Computed values

According to r2SCAN, the NiAuCu2In2(11-20) surface (space group P3m1, trigonal) (4.4 Å film) (remark: doubtful: it includes the strain energy of another functional's geometry) has a surface energy of 0.88 J/m².
According to PBE, zinc metasilicate (space group R32, rhombohedral) has an electron effective mass of 0.30 electron masses.
At the r²SCAN+rVV10 level, In5GaAs2P4 (space group P1, triclinic) shows an energy of mixing from Ga3AsP2 and In3AsP2 in the Cc structure of 9.616 meV/atom.
According to r2SCAN, the PbBi(1 1 0) surface (space group P4/mmm, tetragonal) (7.5 Å film) has a surface energy of 0.37 J/m².
At the PET-OMat-S (machine-learned potential) level, the FeNi(11-20) surface (space group P-6m2, hexagonal) (8.8 Å film) shows a surface energy of 2.33 J/m².
At the PBE+rVV10L level, the RuCuAl4(1 0 0) surface (space group P4/nmm, tetragonal) (4.1 Å film) (remark: doubtful: it includes the strain energy of another functional's geometry) shows a surface energy of 1.48 J/m².
According to PBE, the Mg2Cd2Se3Te(11-20) surface (space group P3m1, trigonal) (4.4 Å film) has an electron affinity of 3.52 eV.
According to spline MEAM (force field), the molybdenum(1 1 0) surface (13.4 Å film) has a surface energy of 2.62 J/m². In experiments on Mo (Im-3m), the mean surface energy is 3 J/m².